{"compound": "InAl4N2P3", "space_group": "Cm", "method": "PBEsol", "a [angstrom]": 6.294, "length of lattice vector b [angstrom]": 3.646, "cell length c [angstrom]": 15.11, "ρ_calc [g/cc]": 3.323, "⟨d_NN⟩ [angstrom]": 2.109, "mean In–neighbor distance (3 nearest neighbors) [angstrom]": 2.212}
{"compound": "MgV2O4", "space_group": "I41/amd", "system": "substitutional Pt impurity at the vanadium site (Pt_V), 1 in every 8 substituted", "method": "r2SCAN", "a [angstrom]": 5.933, "cell length c [angstrom]": 8.536, "avg. dopant–NN distance (6 neighbors) [angstrom]": 2.042, "volumetric strain based on volume per atom [%]": 2.070}
{"compound": "Sc2Ge3Te6", "space_group": "Cm", "system": "As substituting for Te (site 3 of 6), 1 in 18", "method": "r2SCAN+rVV10", "a [angstrom]": 7.051, "length of lattice vector b [angstrom]": 4.071, "cell length c [angstrom]": 21.86, "avg. dopant–NN distance (3 neighbors) [angstrom]": 2.601, "volumetric strain based on volume per atom [%]": -1.029}
{"compound": "chalcopyrite LiAlTe2", "system": "substitutional Zn impurity at the Al site (Zn_Al), 1 in every 10 substituted", "method": "r2SCAN", "a [angstrom]": 6.392, "cell length c [angstrom]": 11.78, "avg. dopant–NN distance (4 neighbors) [angstrom]": 2.645, "volumetric strain based on volume per atom [%]": -0.333}
{"compound": "NiAs-type AlP", "space_group": "P63/mmc", "system": "Mo substituting for Al, 1 in 24", "method": "r2SCAN", "a [angstrom]": 3.606, "cell length c [angstrom]": 5.693, "avg. dopant–NN distance (6 neighbors) [angstrom]": 2.544, "volumetric strain based on volume per atom [%]": 0.198}
{"compound": "ScTiMn4", "space_group": "F-43m", "system": "Hf substituting for Sc, 1 in 4", "method": "r2SCAN", "remark": "doubtful", "a [angstrom]": 6.881, "avg. dopant–NN distance (16 neighbors) [angstrom]": 2.886, "volumetric strain based on volume per atom [%]": 0.209}
{"compound": "Sr3Rh2Zn", "space_group": "R-3c", "system": "substitutional La impurity at the Sr site (La_Sr), 1 in every 12 substituted", "method": "r2SCAN", "a [angstrom]": 8.724, "cell length c [angstrom]": 14.98, "avg. dopant–NN distance (6 neighbors) [angstrom]": 3.043, "volumetric strain based on volume per atom [%]": -0.606}
{"compound": "PbBiO2F", "space_group": "P21/m", "method": "PBEsol", "a [angstrom]": 6.565, "length of lattice vector b [angstrom]": 3.840, "cell length c [angstrom]": 7.685}
{"compound": "Ca3Ag2Al7", "space_group": "R-3m", "system": "substitutional Pd impurity at the Ag site (Pd_Ag), 1 in every 8 substituted", "method": "r2SCAN", "a [angstrom]": 5.597, "cell length c [angstrom]": 26.65, "avg. dopant–NN distance (6 neighbors) [angstrom]": 2.653, "volumetric strain based on volume per atom [%]": -0.423}
{"compound": "Zr6PS9Te2", "system": "sheet, close pair", "method": "r2SCAN", "a [angstrom]": 12.85, "length of lattice vector b [angstrom]": 22.52, "geometric thickness (center to center of the outermost atoms) [angstrom]": 3.736, "minimum P–P separation [angstrom]": 2.232}
{"compound": "Mg3Cd2HgTe6", "space_group": "Cm", "system": "substitutional In impurity at the Mg site (In_Mg) (site 1 of 3), 1 in every 9 substituted", "method": "r2SCAN", "a [angstrom]": 17.09, "length of lattice vector b [angstrom]": 4.639, "cell length c [angstrom]": 11.00, "avg. dopant–NN distance (4 neighbors) [angstrom]": 2.936, "volumetric strain based on volume per atom [%]": 1.270}
{"compound": "Nb2Mo2O11", "space_group": "R-3m", "method": "r2SCAN+D3(BJ)", "a [angstrom]": 5.644, "cell length c [angstrom]": 25.09}
{"compound": "Tl2Cu2HfSe4", "space_group": "C2/m", "method": "HSE06", "a [angstrom]": 14.48, "length of lattice vector b [angstrom]": 3.934, "cell length c [angstrom]": 7.982, "ρ_calc [g/cc]": 7.969, "⟨d_NN⟩ [angstrom]": 2.650, "β angle of the conventional unit cell [°]": 109.2}
{"compound": "CN", "space_group": "Pnnm", "expt.": "a = 3.935 Å (single crystal, synchrotron single-crystal XRD, on the paper's own axes)", "method": "r2SCAN", "a [angstrom]": 3.933, "length of lattice vector b [angstrom]": 5.292, "cell length c [angstrom]": 2.363}
{"compound": "Ge16Ru4AsP15", "space_group": "P1", "method": "HSE06", "a [angstrom]": 8.887, "length of lattice vector b [angstrom]": 9.459, "cell length c [angstrom]": 9.812}
{"compound": "cubic SrTiO3", "space_group": "Pm-3m", "system": "substitutional Rh impurity at the Sr site (Rh_Sr), 1 in every 8 substituted", "method": "HSE06", "remark": "doubtful: the cell's symmetry or starting geometry may have kept it from a lower structure", "a [angstrom]": 3.886, "avg. dopant–NN distance (12 neighbors) [angstrom]": 2.736, "volumetric strain based on volume per atom [%]": -0.686}
{"compound": "CrF5", "space_group": "C2/c", "method": "r2SCAN+rVV10", "a [angstrom]": 9.217, "length of lattice vector b [angstrom]": 4.768, "cell length c [angstrom]": 6.980}
{"compound": "TiHf4NbC6", "space_group": "P3m1", "system": "substitutional Zr impurity at the Hf site (Zr_Hf) (site 1 of 4), 1 in every 16 substituted", "method": "r2SCAN", "a [angstrom]": 3.231, "cell length c [angstrom]": 15.80, "avg. dopant–NN distance (6 neighbors) [angstrom]": 2.318, "volumetric strain based on volume per atom [%]": 0.197}
{"compound": "BaTiO3", "space_group": "C2221", "system": "substitutional Sc impurity at the Ba site (Sc_Ba) (site 2 of 2), 1 in every 6 substituted", "method": "r2SCAN", "a [angstrom]": 5.783, "length of lattice vector b [angstrom]": 9.749, "cell length c [angstrom]": 14.12, "avg. dopant–NN distance (12 neighbors) [angstrom]": 2.761, "volumetric strain based on volume per atom [%]": -0.534}
{"compound": "Si2GeSn", "space_group": "P2/m", "system": "substitutional Al impurity at the Si site (Al_Si) (next to 1 Ge and 3 Si), 1 in every 16 substituted", "method": "r2SCAN", "a [angstrom]": 7.051, "length of lattice vector b [angstrom]": 4.063, "cell length c [angstrom]": 7.169, "avg. dopant–NN distance (4 neighbors) [angstrom]": 2.509, "volumetric strain based on volume per atom [%]": 0.389}
{"compound": "fergusonite GdTaO4", "space_group": "C2/c", "system": "substitutional Bi impurity at the Gd site (Bi_Gd), 1 in every 4 substituted", "method": "PBEsol", "a [angstrom]": 7.016, "length of lattice vector b [angstrom]": 11.06, "cell length c [angstrom]": 5.063, "avg. dopant–NN distance (8 neighbors) [angstrom]": 2.434, "volumetric strain based on volume per atom [%]": 1.260}
{"compound": "Y3NiAl3", "space_group": "P-1", "system": "Cu substituting for Ni, 1 in 4", "method": "PBEsol", "a [angstrom]": 3.657, "length of lattice vector b [angstrom]": 5.968, "cell length c [angstrom]": 14.75, "avg. dopant–NN distance (8 neighbors) [angstrom]": 2.713, "volumetric strain based on volume per atom [%]": 0.458}
{"compound": "TiVRu", "space_group": "I4mm", "system": "W substituting for Ti, 1 in 9", "method": "r2SCAN", "a [angstrom]": 3.012, "cell length c [angstrom]": 9.327, "avg. dopant–NN distance (14 neighbors) [angstrom]": 2.820, "volumetric strain based on volume per atom [%]": -0.088}
{"compound": "HgGeSb2", "space_group": "I-42d", "method": "r2SCAN", "a [angstrom]": 6.380, "cell length c [angstrom]": 12.39}
{"compound": "Ca3MnN4", "space_group": "Pmn21", "method": "r2SCAN", "a [angstrom]": 7.447, "length of lattice vector b [angstrom]": 6.452, "cell length c [angstrom]": 5.141}
{"compound": "TiCo", "space_group": "Immm", "method": "r2SCAN", "a [angstrom]": 2.890, "length of lattice vector b [angstrom]": 3.990, "cell length c [angstrom]": 13.56, "ρ_calc [g/cc]": 6.805, "⟨d_NN⟩ [angstrom]": 2.439, "mean Co–neighbor distance (11 nearest neighbors) [angstrom]": 2.626}
{"compound": "Ba3TiSn2O9", "space_group": "P-3m1", "system": "substitutional Ga impurity at the Sn site (Ga_Sn), 1 in every 4 substituted", "method": "r2SCAN", "a [angstrom]": 5.756, "cell length c [angstrom]": 7.056, "avg. dopant–NN distance (6 neighbors) [angstrom]": 2.029, "volumetric strain based on volume per atom [%]": -1.325}
{"compound": "MgMn2O4", "space_group": "Fddd", "method": "r2SCAN", "a [angstrom]": 8.028, "length of lattice vector b [angstrom]": 8.103, "cell length c [angstrom]": 9.343}
{"compound": "RbTlI2", "space_group": "R3m", "system": "Hg substituting for Tl, 1 in 7", "method": "HSE06", "a [angstrom]": 5.026, "cell length c [angstrom]": 26.18, "avg. dopant–NN distance (6 neighbors) [angstrom]": 3.444, "volumetric strain based on volume per atom [%]": -1.262}
{"compound": "TiCu2Al4", "space_group": "R3m", "system": "Zr substituting for Ti, 1 in 4", "method": "r2SCAN", "a [angstrom]": 2.835, "cell length c [angstrom]": 45.39, "avg. dopant–NN distance (12 neighbors) [angstrom]": 2.870, "volumetric strain based on volume per atom [%]": 1.783}
{"compound": "TiRhCu2", "space_group": "I4/mmm", "system": "substitutional Sc impurity at the Ti site (Sc_Ti), 1 in every 9 substituted", "method": "r2SCAN", "a [angstrom]": 3.580, "cell length c [angstrom]": 8.194, "avg. dopant–NN distance (12 neighbors) [angstrom]": 2.697, "volumetric strain based on volume per atom [%]": 0.810}
{"compound": "ZrMnPt2", "space_group": "I4/mmm", "method": "r2SCAN", "a [angstrom]": 4.107, "cell length c [angstrom]": 7.804}